Simulation summary

beta-Nb3Br8 | vdW-DF3-opt2 | magnetic moment 0.00 μB per atom
corundum-type V2O3 (R-3c) | r2SCANh | theoretical minimum vertical gap between the valence and conduction bands 1.50 eV [experimental value: V2O3 (C2/c): band gap 0.6 eV (at an unstated temperature)]
rhombohedral GaF3 | r2SCAN0 | ΔEf -3.03 eV atom⁻¹ [experimental value: formation enthalpy -1163 kJ/mol (298 K)]
CdCl2-type CoCl2 (R-3m) | GGA-PBE | static relative permittivity 7.2
β-pyrochlore Os2CsO6 | HSE06 hybrid DFT | local spin moment on Os 1.05 μB
cubic CdF2, geometry from r2SCAN plus rVV10 nonlocal correlation | r2SCAN meta-GGA (remark: of the electrons alone, at long wavelengths) | refractive index n 1.63 | birefringence magnitude 0.000 [experimental value: refractive index 1.56 (at 589 nm, 298 K)]
pyrochlore La2Hf2O7 (Fd-3m) | AM05 | theoretical minimum vertical gap between the valence and conduction bands 4.34 eV
stibiocolumbite (NbSbO4) | HSE06+D3 | length of lattice vector a 5.500 Å | cell parameter along the b axis 4.861 Å | c-axis length 11.751 Å [experimental value: a = 5.557, b = 4.932, c = 11.795 Å (diffraction, on the paper's own axes)]
SnGaKSe4 (I222) | RPBE | ΔEf -0.71 eV atom⁻¹
ZrPd (Cmcm) | r2SCAN meta-GGA | length of lattice vector a 3.369 Å | cell parameter along the b axis 10.413 Å | c-axis length 4.338 Å
IrS2 (Pnma) | BEEF-vdW | ΔEf -0.36 eV atom⁻¹ [experimental value: formation enthalpy -138 kJ/mol]
Ba3Tb2P4S16 (Pbcn) | optB86b-vdW | ΔEf -1.26 eV atom⁻¹